Calculated properties

| Compound | Symmetry | System | experiment | Theory | Mean atomic volume [Å^3/atom] |
|---|---|---|---|---|---|
| tiemannite (HgSe) | - | [111] axis strained uniaxially by -1.5% | unstrained HgSe (F-43m): volume 28.07 Å³/atom (diffraction) | r2SCAN+rVV10 | 29.1 |
| monoclinic Ga2Al2N3Sb | Cm | - | - | GGA-PBEsol | 15.2 |
| rhombohedral calcium nickel arsenide Ca2Ni3As | R-3m | - | - | SevenNet-l3i5 (machine-learned potential) | 16.0 |
| Sr2Si3Al | P-6m2 | - | - | GGA-PBEsol | 23.1 |
| tetragonal magnesium cadmium zinc oxide Mg2CdZnO4 | P-4m2 | [001] axis strained uniaxially by -1% | - | r²SCAN | 12.8 |
| tetragonal vanadium germanide VGe2 | I4/mmm | - | - | r²SCAN | 14.5 |
| Zn3C | R-3m | - | - | GGA-PBEsol | 13.3 |
| tetragonal copper scandium aluminum selenide Cu2ScAlSe4 | I-42m | +1.5% isotropic strain within the (001) plane | - | PET-MAD-S 1.6 (machine-learned potential) | 23.0 |
| PtNiGeSi | Pmm2 | - | - | SevenNet-0 (machine-learned potential) | 13.9 |
| α-PbO2-type SnO2 | Pbcn | +0.8% biaxial strain in the (001) plane | unstrained SnO2 (P42/mnm): volume 11.91 Å³/atom (diffraction) | GGA-PBEsol | 12.0 |
| tetragonal B4P2BiSb | P-4m2 | - | - | r²SCAN | 15.1 |
| rhombohedral Ge3Bi2S6 | R3m | - | - | r2SCAN+rVV10 | 23.0 |
| rhombohedral Sb3Ga2As5 | R3m | - | - | LDA | 28.2 |
| orthorhombic titanium molybdenum telluride TiMoTe4 | Pmmn | - | - | rVV10 | 27.3 |
| orthorhombic Nb2Pd intermetallic | Fmmm | +1% isotropic strain within the (100) plane | - | HSE | 16.7 |
| Co2Si | P63/mmc | - | Co2Si (Pnma): volume 10.89 Å³/atom (diffraction) | GGA-PBEsol | 10.3 |